First-principles data

compound; symmetry; case; functional; remark; theoretical bandgap [eV]; lab value
tetragonal Ba2HfO8Pb4; I4/mmm, #139; at a pressure of 6 GPa; SG4; -; 0.94; -
Zr4HfC4; I4/m; -; DFT-HSE06; -; 0.00; -
orthorhombic C2N2Se3; Pnma, #62; -; DFT (LDA); -; 1.72; -
monoclinic C4H9NO4Se; Pc, #7; at a pressure of 4 GPa; HSE06+D3; -; 4.92; -
Sr2ZrRuO6; I4/m; -; TM; -; 0.00; -
tetragonal MgPbS2; I-42d, #122; -; WC; -; 1.16; -
LuSnO; P4/nmm; -; HSE12s; -; 0.00; -
monoclinic ClHgI; P2_1/m, #11; -; r2SCAN-L; -; 1.93; -
Mg4TeSeS10; P-1; at 2 GPa; DFT-PBEsol; -; 0.00; -
monoclinic CoCu4Pt3; C2/m, #12; -; DFT-HSE06; -; 0.00; -
rhombohedral Pb7STe6; R-3m, #166; at a pressure of 8 GPa; DFT (LDA); -; 0.38; -
monoclinic BiS2Sb3Se2Te2; Pm, #6; -; HSE06+D3; -; 0.52; -
tetragonal CrN4NbZr2; I-4m2, #119; magnetic moments reversed on every other (101) plane; DFT-HSE06; -; 0.00; -
cubic C4H6AuF6N2P; Pa-3, #205; uniaxial strain ε = -2% along [110]; HISS+SOC; doubtful: the cells may differ in a second way, such as a distortion that only some of them made, so their differences needn't come from the stated change; 6.01; -
Nb7Ir; R-3m; -; HSEsol; -; 0.00; -
rhombohedral CuInSn6; R-3, #148; -; DFT-HSE06; -; 0.00; -
tetragonal BCd3N3; P4/mmm, #123; -; sX-LDA; -; 0.00; -
orthorhombic PtU; Cmcm, #63; (001)-plane biaxial strain: +2.4%; PBEsol+SOC; doubtful; 0.00; unstrained PtU (phase not stated): band gap = 0 eV (a metal, no gap)
trigonal AgIn9Ni5; P31m, #157; (0001)-plane biaxial strain: +2%; DFT-HSE06; -; 0.00; -
MoPt3; I4/mmm; -; PBEsol+DMFT; -; 0.00; -
moschelite (mercury(I) iodide); -; at a pressure of 0.5 GPa; HSE06+D3(BJ); -; 2.10; HgI (I4/mmm): band gap = 2.37 eV (at 300 K, by optical absorption, on a single crystal)
triclinic C6H8Cl6Cu2N4; P-1, #2; (001)-plane biaxial strain: -2.4%; DFT (LDA); not the ground state; 0.00; -
cubic xenon (Xe); Fm-3m, #225; -; HSE06+D3; -; 7.38; Xe (solid, Fm-3m): band gap = 9.33 eV
tetragonal osmium(VIII) oxide (OsO4); I-42m, #121; -; DFT (LDA); -; 3.40; -